Computed values

compound	space group	case	method	remark	volume [Å³/atom]	measured
LaAl$_{2}$P	P6$_{2}$22	-	PBE	-	22	-
CoNiSi$_{2}$	Pmn2$_{1}$	ε$_{biax}$ = +1% in the (001) plane	LDA	-	11	-
SiGe3	P-4m2	-2% biaxial strain in the (001) plane	GFN1-xTB (tight binding)	-	23	-
BST50	I4mm	ε$_{biax}$ = +2% in the (100) plane	rigid-ion Morse (force field)	doubtful	13	-
CuIn$_{5}$S$_{4}$Se$_{4}$	Cmm2	uniaxially strained by -3% along [010]	PET-OMat-S+D3(BJ) (machine-learned potential)	-	25	-
LiAg$_{2}$Al	Fm$\bar{3}$m	-	PBE	-	16	volume 15.74 Å³/atom (diffraction)
HfZrTi$_{2}$Si$_{8}$	Amm2	ε$_{biax}$ = -2% in the (001) plane	PET-OMat-S (machine-learned potential)	-	15	-
scandium tantalate	P$\bar{4}$m2	at p = 2.5 GPa	PET-OMat-S (machine-learned potential)	-	11	-
scandium aluminate	Imma	-	PBEsol	-	9	ScAlO3 (Pnma): volume 9.30 Å³/atom (diffraction)
half-Heusler ScPtSb	-	-	PBEsol	-	21	-
hafnium titanate	C2/m	-	SevenNet-0 (machine-learned potential)	-	13	-
Ag$_{3}$Cu$_{3}$Sn$_{2}$	Pm	-	PET-MAD-S 1.6 (machine-learned potential)	-	17	-
TiNbMo$_{2}$	P2/m	-	LDA	-	15	-
Mn$_{3}$Ni$_{6}$InGa$_{2}$	P$\bar{3}$m1	-	MACE-MPA-0 (machine-learned potential)	-	13	-
CrTiHfN$_{3}$	P3m1	ε$_{biax}$ = -2% in the (0001) plane	SevenNet-0 (machine-learned potential)	-	10	-
Co$_{4}$Al$_{3}$Fe	Im$\bar{3}$m	-	EAM (force field)	-	13	-
manganese aluminum boride MAB phase	-	-	PBE	-	9	volume 9.35 Å³/atom (diffraction)
K2SrC2O6	R-3m	-	PBEsol	-	15	-
BaTl$_{2}$	P6$_{3}$/mmc	ε$_{biax}$ = +0.5% in the (0001) plane	LDA	-	32	-
InN	F-43m	-	PBE+SOC	-	16	InN (P63mc): volume 15.39 Å³/atom (diffraction)
rhombohedral antimony	-	-	SevenNet-l3i5 (machine-learned potential)	-	32	volume 30.20 Å³/atom (diffraction)
Al$_{6}$PAs$_{2}$Sb$_{3}$	P3m1	-	PBEsol	-	26	-
In2SbAs	P-4m2	+1% biaxial strain in the (001) plane	LDA	-	31	-
BaSnF6	R-3	+1.5% biaxial strain in the (0001) plane	PET-OMAD-S (machine-learned potential)	-	15	-
FeCoPtNi	Pmmm	at 3 GPa	EAM (force field)	-	12	-
CuAu-ordered Ga$_{2}$SbAs	-	-	PET-OMAD-S+D3(BJ) (machine-learned potential)	-	25	-
SnSi$_{2}$Ge$_{3}$	P3m1	uniaxially strained by -0.5% along [1$\bar{1}$00]	MACE-MPA-0 (machine-learned potential)	-	24	-
KNaZn$_{2}$F$_{6}$	Fm$\bar{3}$m	at p = 12 GPa	PBE	-	12	-
Al$_{5}$P$_{4}$As	R3m	-	PBE	-	21	-
Ag$_{2}$GaAlO$_{4}$	C2/m	-	RPBE	-	12	-
InAlO$_{3}$	I4/mcm	-	r2SCAN	-	10	-
SnCdO$_{2}$	Pm	at p = 1.5 GPa	rev-vdW-DF2	-	15	-